Computed values

| crystal | space group | case | observed | theory | remark | result |
|---|---|---|---|---|---|---|
| CoPtCu2Al8 | C222, No. 21 | - | - | DFT-PBEsol | doubtful: it includes the strain energy of another functional's geometry | E_form -0.37 eV/atom |
| Y2TlGaO6 | R3, No. 146 | - | - | DFT-r2SCAN | - | volumetric mass density 6.918 g/cm³; mean nearest-neighbor separation 2.080 Å; unit-cell parameter a 5.556 Å; c lattice constant 14.76 Å; average distance from the Tl site to its 6 nearest neighbors 2.341 Å |
| Ge4SSe3 | Pm | -1% biaxial strain in the (001) plane | - | rev-vdW-DF2 | doubtful: the k-points may have missed a band edge, or a crossing of bands | hole conductivity effective mass (directional harmonic mean) 0.604 m_0 |
| trigonal Te | P3221 | +1.2% uniaxial strain along [0001] | - | DFT-r2SCAN | - | strain energy 0.662 meV/atom; uniaxial tensile stress (negative in compression) 0.477 GPa |
| hexagonal iron(II) selenide | - | - | formation enthalpy -75 kJ/mol (NiAs type, 298 K) | SCAN | doubtful: it includes the strain energy of another functional's geometry | E_form -0.12 eV/atom |
| greenockite (cadmium sulphide) | - | (0001)-plane biaxial strain: -0.8% | unstrained CdS (P63mc): volume 25.12 Å³/atom (diffraction) | PET-MAD-S 1.6+D3(BJ) (machine-learned potential) | - | V/N 24.8 Å³ per atom |
| ScGa2AlN4 | P-42m, No. 111 | - | - | DFT-PBE | - | electron effective mass 0.26 m_0 |
| Cs4ZrGeCl12 | R-3m, No. 166 | - | - | PET-OMat-S (machine-learned potential) | without LO-TO splitting | top zone-centre optical mode 317 cm⁻¹ |
| Hg5Se2Te3 | I-4m2 | - | - | DFT-PBE | - | volumetric mass density 7.434 g/cm³; mean nearest-neighbor separation 2.797 Å; unit-cell parameter a 4.623 Å; c lattice constant 32.27 Å; average distance from the Hg site to its 4 nearest neighbors 2.820 Å |
| Zn7S2Se5 | R3m, No. 160 | - | - | SevenNet-l3i5 (machine-learned potential) | - | E_form -0.74 eV/atom |
| tungsten diphosphide | Cmc21, No. 36 | uniaxially strained by -2.4% along [100] | - | DFT (LDA) | - | D(E) averaged from about 0.2 eV below to about 0.2 eV above E_F 0.167 states/eV per atom; strain energy 7.888 meV/atom; uniaxial tensile stress (negative in compression) -7.277 GPa |
| ScNbH2 | Pmmm, No. 47 | - | - | PET-MAD-S 1.6 (machine-learned potential) | - | E_form -0.36 eV/atom |
| tetragonal hafnia | - | (001)-plane biaxial strain: -0.75% | unstrained HfO2 (P21/c): highest zone-centre phonon 773 cm⁻¹ (Raman scattering) | DFT-PBE | without LO-TO splitting | top zone-centre optical mode 675 cm⁻¹ |
| ReMoN2O2 | Pc, No. 7 | under 2 GPa | - | CHGNet 0.3.0 (machine-learned potential) | - | V/N 10.6 Å³ per atom |
| PdAu | Pm-3m, No. 221 | - | - | DFT-PBE | without LO-TO splitting | top zone-centre optical mode 163 cm⁻¹ |
| PbBi2Se4 | - | sheet | - | DFT-PBEsol | - | VBM depth below vacuum 5.91 eV |
| W2SSeTe2 | P3m1, No. 156 | under 1 GPa | - | DFT (LDA) | - | hole conductivity effective mass (directional harmonic mean) 0.924 m_0 |
| BaSrNb2O6 | Fm-3m, No. 225 | - | - | SevenNet-0 (machine-learned potential) | - | bulk modulus 169 GPa |
| Sc3Ga2N5 | R-3m, No. 166 | - | - | DFT-PBE | - | hole conductivity effective mass (directional harmonic mean) 0.638 m_0 |
| Li4PbSe2I2 | P4/mmm | +2.4% uniaxial strain along [100] | - | PET-MAD-S 1.6 (machine-learned potential) | - | V/N 28.0 Å³ per atom |
| Zr4In2BO | P-3m1, No. 164 | - | - | DFT-r2SCAN | - | V/N 18.7 Å³ per atom |
| CoCuAl3 | I4mm, No. 107 | (001)-plane biaxial strain: -2% | - | DFT-PBEsol | - | D(E) averaged from about 0.2 eV below to about 0.2 eV above E_F 0.479 states/eV per atom; average in-plane stress (σ_xx + σ_yy)/2 (tensile > 0) -2.517 GPa |
| cuprite (copper(I) oxide) | - | - | volume 12.97 Å³/atom (diffraction) | SevenNet-0+D3(BJ) (machine-learned potential) | - | V/N 12.6 Å³ per atom |
| CuInTe2 | - | sheet | - | DFT-PBE | - | E_form -0.14 eV/atom |
| KAg2PS4 | I-42m, No. 121 | - | optical gap 2.92 eV (at an unstated temperature, from a Tauc plot) | LDA (VWN) | - | calculated E_gap 1.08 eV |
| gallium arsenide | - | - | hole mass 0.5 m_e (zinc blende) | DFT (LDA) | - | hole conductivity effective mass (directional harmonic mean) 0.076 m_0 |
| LuVS4 | I41/amd, No. 141 | uniaxially strained by -1% along [110] | - | RPBE | - | electron effective mass 0.53 m_0 |
| β-Bi2Pd | - | -3.6% axial strain along [110] at fixed cross-section | - | PBE+D3(BJ) | - | frequency of the lowest Γ-point optical mode (negative values denote imaginary frequencies) 41.17 cm⁻¹ |
| FeNiP | Pm, No. 6 | (010)-plane biaxial strain: +1% | - | PET-OMat-S (machine-learned potential) | - | V/N 11.1 Å³ per atom |
| T2-MgAl2C2 | P-3m1 | - | - | revPBE | - | calculated minimum direct band gap 2.953 eV |
| CdI2-type platinum diselenide | - | - | - | DFT (LDA) | - | density of states at the Fermi level 0.275 states/eV per atom |
| thallium gallium diselenide | - | two-dimensional (2D) nanosheet | - | DFT-PBEsol | doubtful | VBM depth below vacuum 5.21 eV |